- Pt2Cu3 (space group P4/mmm): r2SCAN meta-GGA lattice parameter along the a axis 2.763 Å, lattice constant c 17.10 Å
- Mn2FeTaO6 (space group R3), Ag-for-Mn substitution (Ag_Mn) (site 1 of 2), 1 of 8 replaced: r2SCAN meta-GGA lattice parameter along the a axis 5.229 Å, lattice constant c 14.04 Å, mean distance between the dopant and its 6 nearest neighbours 2.419 Å, ΔV_atom/V_atom 0.471 %
- TaNbMnB4 (space group Imm2): DFT (PBEsol) lattice parameter along the a axis 3.054 Å, lattice parameter b 3.198 Å, lattice constant c 13.60 Å, density ρ 9.299 g/cm3, ⟨dNN⟩ 2.009 Å, minimum atomic pair distance r_min 1.782 Å
- Na2MgIrO4 (space group P2/m): r2SCAN meta-GGA lattice parameter along the a axis 5.239 Å, lattice parameter b 3.132 Å, lattice constant c 5.541 Å, β angle of the conventional unit cell 109.0 deg
- NiAl12 (space group Im-3): r2SCAN meta-GGA lattice parameter along the a axis 7.445 Å
- Pb3S2I2, (110) slab, ≈12-Å-thick layer, indices in the ordered crystal's lattice basis: DFT (PBEsol) lattice parameter along the a axis 7.246 Å, lattice parameter b 8.175 Å, ⟨dNN⟩ 2.829 Å, thickness d from the bottommost to the topmost atom 10.62 Å
- MoSn2O6 (space group P42/mnm), F substituting for O (site 1 of 2), 1 in 24: r2SCAN meta-GGA lattice parameter along the a axis 4.730 Å, lattice constant c 9.672 Å, mean distance between the dopant and its 3 nearest neighbours 2.195 Å, ΔV_atom/V_atom 0.835 %
- Sr2Ag2NiO2Se2 (space group I4/mmm): r2SCAN meta-GGA lattice parameter along the a axis 4.085 Å, lattice constant c 19.51 Å, density ρ 6.522 g/cm3, ⟨dNN⟩ 2.491 Å, minimum atomic pair distance r_min 2.043 Å; vs measured: a = 4.094 Å (powder)
- SrCo4O8 (space group R-3m): r2SCAN meta-GGA lattice parameter along the a axis 5.585 Å, lattice constant c 17.54 Å
- tetragonal SrTiO3 (space group I4/mcm): DFT (PBEsol) lattice parameter along the a axis 5.496 Å, lattice constant c 7.816 Å; vs measured: a = 5.507, c = 7.796 Å (50 K)
- RhBi4 (space group C2/m): r2SCAN meta-GGA lattice parameter along the a axis 9.442 Å, lattice parameter b 9.442 Å, lattice constant c 6.157 Å
- Bi4STe5 (space group Cm): HSE06+D3 lattice parameter along the a axis 20.89 Å, lattice parameter b 4.318 Å, lattice constant c 7.467 Å, density ρ 7.483 g/cm3, ⟨dNN⟩ 2.972 Å, β angle of the conventional unit cell 97.05 deg
- ZrSe3 (space group P21/m): r²SCAN+rVV10 lattice parameter along the a axis 5.440 Å, lattice parameter b 3.763 Å, lattice constant c 9.487 Å; vs measured: a = 5.411, b = 3.749, c = 9.44 Å (on the paper's own axes)
- K3SeO4F (space group I4/mcm): r2SCAN meta-GGA lattice parameter along the a axis 7.282 Å, lattice constant c 11.43 Å
- Zr4ZnC2Bi (space group P-6m2): r2SCAN meta-GGA lattice parameter along the a axis 3.391 Å, lattice constant c 14.38 Å
- SrYAuSe3 (space group Cmcm), Br-for-Se substitution (Br_Se) (6-fold site), 1 of 18 replaced: r2SCAN meta-GGA lattice parameter along the a axis 4.144 Å, lattice parameter b 13.97 Å, lattice constant c 10.73 Å, mean distance between the dopant and its 6 nearest neighbours 3.146 Å, ΔV_atom/V_atom 1.325 %